DFT results

Formula, Space group, Method, Remark, Cell volume per atom [Å³ per atom], measured
orthorhombic CuBiS₂, Fdd2, r2SCAN, -, 22.3, CuBiS2 (Pnma): volume 21.81 Å³/atom (diffraction)
FeCo3Ga2, P4/mmm, r2SCAN, doubtful, 11.6, -
orthorhombic RhIr₃, Fmmm, PBEsol, -, 13.9, -
hexagonal TaNiGa, P6̄m2, PET-OMat-S (machine-learned potential), -, 14.4, -
Ta5Pd, P-1, MS0, -, 17.1, -
orthorhombic ordered Zr₀.₅Ti₀.₅Si₂, Pmma, r2SCAN+D3(BJ), -, 15.2, -
orthorhombic Ru₃Co₃CuNi, Pmm2, r2SCAN, doubtful, 12.1, -
tetragonal Ag₉Cu, P4/m, r2SCAN, -, 16.7, -
MgCd2Zn3O6, P31m, PBEsol, -, 13.1, -
NiCu5Al6, Cmmm, EAM (force field), doubtful: it relaxed to a cell whose proportions differ from the given one's by over 8%, 14.6, -
orthorhombic bromine monochloride, Cmcm, r2SCAN+D3(BJ), -, 28.7, -
triclinic ordered PbS₀.₂₅Te₀.₇₅, P1̄, GFN1-xTB (tight binding), -, 28.0, -